{"compound": "ilmenite-type LiNbO3", "system": "(0001)-plane biaxial strain: +2.4%", "method": "r2SCAN+D3(BJ)", "volume [Å³ per atom]": 11.4, "experiment": "unstrained LiNbO3 (R-3): volume = 11.26 Å³/atom (diffraction)"}
{"compound": "CuMnAlF6", "space_group": "P-31c", "method": "PBE+U", "formation energy [eV per atom]": -2.92}
{"compound": "FeAs", "space_group": "P63/mmc, #194", "system": "from an initial WZ structure", "method": "PET-OMat-S (machine-learned potential)", "remark": "not the ground state", "formation energy [eV per atom]": 0.19, "experiment": "FeAs (westerveldite, Pnma): formation enthalpy = -43.51 kJ/mol, or -0.2255 eV/atom (298.15 K)"}
{"compound": "ZrVSe4", "space_group": "Pc, #7", "system": "(001)-plane biaxial strain: -0.8%", "method": "PBEsol", "longest distance from Zr to its first shell of neighbours [Å]": 2.768, "strain normal to the (001) plane [%]": 0.780}
{"compound": "RuWO5", "space_group": "Pmma, #51", "method": "PBE", "volume [Å³ per atom]": 11.7}
{"compound": "1T-TiSe2", "system": "(0001)-plane biaxial strain: -1.6%", "method": "r2SCAN+rVV10", "volume [Å³ per atom]": 21.6, "experiment": "unstrained TiSe2 (P-3m1): volume = 21.80 Å³/atom (diffraction)"}
{"compound": "SrEu", "space_group": "Cmmm, #65", "system": "+4.5% shear deformation between [010] and [001]", "method": "r2SCAN", "density of states within about 0.4 eV of the Fermi level [states/eV per atom]": 1.483, "largest spin moment on one atom [μB]": 7.296}
{"compound": "TiNbN2", "space_group": "P4/mmm, #123", "system": "-1% strain applied along the [110] axis", "method": "PBEsol", "density of states within about 0.2 eV of the Fermi level [states/eV per atom]": 0.443, "mean Fermi velocity [10⁵ m/s]": 8.202}
{"compound": "Sr2ZrGeO6", "space_group": "Fm-3m", "method": "PBEsol+U", "volume [Å³ per atom]": 12.4}
{"compound": "BiSb3S6", "system": "two-dimensional structure", "method": "LAK", "remark": "doubtful: it includes the strain energy of another functional's geometry", "formation energy [eV per atom]": -0.28}
{"compound": "α-Bi2Pd", "space_group": "C2/m", "system": "started as C2/m", "method": "PET-OMAD-S (machine-learned potential)", "remark": "doubtful: it includes the strain energy of another functional's geometry", "formation energy [eV per atom]": -0.27}
{"compound": "HfSe2", "space_group": "Fm-3m", "method": "PBE", "formation energy [eV per atom]": -0.94}
{"compound": "BaSrHf2O6", "space_group": "Fm-3m, #225", "method": "WC", "volume [Å³ per atom]": 14.2}
{"compound": "SiSn", "space_group": "I-4m2", "method": "r2SCAN+rVV10", "density of states within about 0.2 eV of the Fermi level [states/eV per atom]": 0.374, "mean Fermi velocity [10⁵ m/s]": 12.97}
{"compound": "SnSiC2", "space_group": "P63mc, #186", "system": "+1.5% strain applied along the [11-20] axis", "method": "GW (G0W0 from PBE)", "computed smallest direct gap [eV]": 3.104}
{"compound": "MgCdSiGeO6", "space_group": "R3, #146", "method": "PBE", "hole mass (harmonic mean over directions) [m_e]": 2.174}
{"compound": "Cs2AgSbCl6 double perovskite", "space_group": "Fm-3m", "system": "+1% biaxial strain in the (110) plane", "method": "r2SCAN", "volume [Å³ per atom]": 30.9, "experiment": "unstrained Cs2AgSbCl6 (Fm-3m): volume = 30.32 Å³/atom (213 K, diffraction)"}
{"compound": "Pd3Co3GeSi2", "space_group": "P-6, #174", "method": "AM05", "computed band gap [eV]": 0.00}
{"compound": "RuCo2PdSi8", "space_group": "P4/mmm", "method": "LDA", "density of states within about 0.4 eV of the Fermi level [states/eV per atom]": 0.297}
{"compound": "NbW2ReS8", "space_group": "Pmm2, #25", "method": "rev-vdW-DF2", "computed smallest direct gap [eV]": 1.295}
{"compound": "Cd2SnGeO6", "space_group": "R3, #146", "method": "PBE", "electron effective mass [electron masses]": 0.14}
{"compound": "BaAl4", "space_group": "I4/mmm, #139", "method": "LDA", "volume [Å³ per atom]": 22.4}
{"compound": "α-LiAlO2", "space_group": "R-3m", "system": "+1.5% biaxial strain in the (0001) plane", "method": "PBE", "electron effective mass [electron masses]": 0.50}
{"compound": "WMoP3N", "space_group": "Cm, #8", "method": "PET-MAD-S 1.6 (machine-learned potential)", "lowest optical phonon at the zone centre (negative if imaginary) [cm⁻¹]": 158.5}